Computed values

Calculations on the (001) surface of La2AgBiS5 in Pnma (ending in Ag over S) with r²SCAN yield a direction-averaged surface stress (tensile positive) of 0.5 N/m. With r²SCAN, we obtain for the (010) facet of PdYSi in Pmmn (top layer Pd, then Si) a workfunction of 4.97 eV. With PBE0, we obtain for the Ge_Al-La_Al complex in sapphire (Al₂O₃) (remark: some electrons of Ge_Al–La_Al(-3) may be the host's own) a (3−/−) charge transition level above the VBM of 7.84 eV. With r²SCAN+U, we obtain for CoSb₂O₆ in P4₂/mnm a mean atomic volume of 11.3 Å³/atom. Experiment gives it a volume of 11.14 Å³/atom (diffraction).